compound	symmetry	system	method	result	experiment
CoKNiSe₂	C222, orthorhombic	double counting: fixed, kelvin: 600	PBEsol+DMFT at 600 K with a fixed double counting, paramagnetic	charge gap of the paramagnetic DMFT solution 0.0 eV; DFT+DMFT mass enhancement factor 3.1; DMFT Sommerfeld coefficient Cel/T per formula unit 53.3 mJ/(mol K²); largest long-time local moment (z component, paramagnetic DMFT) 1.5 μB; largest unscreened (instantaneous) local moment along one axis within DMFT 1.90 μB	-
HfO₂	P4/nmm, tetragonal	-	HSE06	atomic volume 10.2 A^3/atom	HfO2 (P21/c): volume = 11.53 Å³/atom (diffraction)